Computed values

Within DFT (r2SCAN), β-HgS (F-43m) is found to have a volume of 26.2 Å³/atom. Measurements on it find a volume of 25.05 Å³/atom (diffraction).
Within r2SCAN+D3(BJ), ordered BeSe0.5S0.5 (P-4m2) is found to have a volume of 15.6 Å³/atom.
Within DFT (PBEsol), InB2N3 (P3m1) is found to have a volume of 8.7 Å³/atom.
Within PET-MAD-S 1.6 (machine-learned potential), bcc V is found to have a volume of 13.5 Å³/atom. As measured, it has a volume of 13.88 Å³/atom (diffraction).
SiSn (P-6m2) (-0.8% biaxial strain in the (0001) plane) was studied in TPSS, where its volume equals 27.3 Å³/atom.
CaCu5-type LaCu5 (P6/mmm) was studied in DFT (PBEsol), where its volume equals 15.2 Å³/atom.
Within DFT (r2SCAN), hcp Y ((0001)-plane biaxial strain: +1%) is found to have a volume of 34.0 Å³/atom. As measured, unstrained Y (P63/mmc) has a volume of 33.18 Å³/atom (diffraction).
Within PET-OMAD-S+D3(BJ) (machine-learned potential), Mg2SiSe4 (Fd-3m) is found to have a volume of 21.2 Å³/atom.
Zr2CN (P4/mmm) was studied in DFT (PBE), where its volume equals 12.5 Å³/atom.
AlBN2 (P-4m2) was studied in DFT (PBEsol), where its volume equals 8.0 Å³/atom.
beta-LiAl (Fd-3m) was studied in DFT (PBEsol), where its volume equals 15.8 Å³/atom.
Within PET-OMAD-S (machine-learned potential), galena (PbS) (Fm-3m) (+2% biaxial strain in the (001) plane) is found to have a volume of 26.7 Å³/atom. Measurements on unstrained PbS (Fm-3m) find a volume of 26.15 Å³/atom (diffraction).
Within DFT (PBE), inverse perovskite K3AuO (1.5 GPa) is found to have a volume of 28.2 Å³/atom. In the lab, K3AuO (Pm-3m) at ambient pressure shows a volume of 28.78 Å³/atom (diffraction).
Within r2SCAN+rVV10, CsCl-type YTl is found to have a volume of 26.7 Å³/atom. When it is measured, the volume is 26.39 Å³/atom (diffraction).
Within DFT (PBEsol), CuAu-ordered Ga0.5Al0.5As is found to have a volume of 22.8 Å³/atom.
Within EAM (force field), FeAg (P4/mmm) is found to have a volume of 15.0 Å³/atom.